Simulation summary

DFT (r2SCAN) run on trigonal In₃As₂Sb [P3m1], substitutional Sn on the Sb site, 1 in 4 finished: a-axis length = 4.402 angstrom, lattice parameter c = 10.97 angstrom, ⟨dNN⟩ (dopant site, 4-fold coordination) = 2.783 angstrom, relative change in volume per atom = -0.129 %
DFT (LDA) run on hexagonal Hf₃Ti₂Ga₃ [P6₃/mcm] finished: a-axis length = 7.735 angstrom, lattice parameter c = 5.309 angstrom
DFT (PBE) run on monoclinic CsH₂PO₄ [P2₁/m], substitutional Ge on the P site, 1 in 4 finished: a-axis length = 5.085 angstrom, b-axis lattice constant = 6.553 angstrom, lattice parameter c = 8.122 angstrom, ⟨dNN⟩ (dopant site, 4-fold coordination) = 1.772 angstrom, relative change in volume per atom = 6.643 %
DFT (PBE) run on rhombohedral MgInAlO₄ [R3m], substitutional Sc on the Mg site, 1 in 4 finished: a-axis length = 3.348 angstrom, lattice parameter c = 25.65 angstrom, ⟨dNN⟩ (dopant site, 4-fold coordination) = 2.008 angstrom, relative change in volume per atom = 2.988 %
DFT (PBEsol) run on orthorhombic MnVP₂ [Pmn2₁] finished: a-axis length = 3.072 angstrom, b-axis lattice constant = 5.277 angstrom, lattice parameter c = 5.930 angstrom, ρ = 5.797 g/cm3, mean nearest-neighbour (NN) spacing = 2.300 angstrom, smallest interatomic separation = 2.293 angstrom
DFT (PBE) run on orthorhombic TaNb₃AsP₃ [Pmm2] finished: a-axis length = 3.368 angstrom, b-axis lattice constant = 3.379 angstrom, lattice parameter c = 11.53 angstrom
DFT (PBEsol) run on trigonal PtNi₃GeSi [P3m1], substitutional Pd on the Pt site (10-fold site), 16.7% Pd finished: a-axis length = 3.935 angstrom, lattice parameter c = 11.12 angstrom, ⟨dNN⟩ (dopant site, 10-fold coordination) = 2.538 angstrom, relative change in volume per atom = -0.274 %
DFT (PBE) run on rhombohedral ordered In₀.₅Al₀.₅N [R3̄m], substitutional S on the N site, 1 in 14 finished: a-axis length = 3.171 angstrom, lattice parameter c = 15.73 angstrom, ⟨dNN⟩ (dopant site, 6-fold coordination) = 2.474 angstrom, relative change in volume per atom = 6.507 %
DFT (PBE) run on monoclinic InAlPAs [Pm], substitutional Sn on the As site (site 2 of 3), 1 in 6 finished: a-axis length = 5.892 angstrom, b-axis lattice constant = 4.123 angstrom, lattice parameter c = 12.50 angstrom, ⟨dNN⟩ (dopant site, 4-fold coordination) = 2.717 angstrom, relative change in volume per atom = 2.093 %
DFT (r2SCAN) run on monoclinic Cu₂SnS₃ [Cc], substitutional P on the S site (site 1 of 3), 5.56% P finished: a-axis length = 6.651 angstrom, b-axis lattice constant = 11.49 angstrom, lattice parameter c = 6.657 angstrom, ⟨dNN⟩ (dopant site, 4-fold coordination) = 2.356 angstrom, relative change in volume per atom = -0.178 %
DFT (PBE) run on cubic LiPd₂Cu [Fm3̄m] finished: a-axis length = 6.006 angstrom, ρ = 8.686 g/cm3, mean nearest-neighbour (NN) spacing = 2.601 angstrom, smallest interatomic separation = 2.601 angstrom
PBE+D3(BJ) run on trigonal HfSnSe₄ [P3̄m1], substitutional S on the Se site (next to 3 Hf), 1 in 16 finished: a-axis length = 3.769 angstrom, lattice parameter c = 12.14 angstrom, ⟨dNN⟩ (dopant site, 3-fold coordination) = 2.550 angstrom, relative change in volume per atom = -0.605 %
DFT (PBEsol) run on tetragonal Ni₆InAs [P4/mmm], substitutional Al on the In site, 1 in 4 finished: a-axis length = 3.589 angstrom, lattice parameter c = 7.174 angstrom, ⟨dNN⟩ (dopant site, 12-fold coordination) = 2.524 angstrom, relative change in volume per atom = -1.609 %
DFT (r2SCAN) run on orthorhombic Pd₂Si [Pnma] finished: a-axis length = 6.347 angstrom, b-axis lattice constant = 3.678 angstrom, lattice parameter c = 7.301 angstrom
DFT (r2SCAN) run on tetragonal Ni₂TlS₂ [I4/mmm] finished: a-axis length = 3.772 angstrom, lattice parameter c = 12.82 angstrom, ρ = 7.029 g/cm3, mean nearest-neighbour (NN) spacing = 2.452 angstrom, smallest interatomic separation = 2.229 angstrom [experiment: a = 3.792, c = 12.77 Å (diffraction)]
DFT (PBEsol) run on trigonal Cd₂ZnTe₃ [P3m1], substitutional Ga on the Cd site (site 1 of 2), 1 in 8 finished: a-axis length = 4.478 angstrom, lattice parameter c = 10.97 angstrom, ⟨dNN⟩ (dopant site, 4-fold coordination) = 2.729 angstrom, relative change in volume per atom = -0.090 %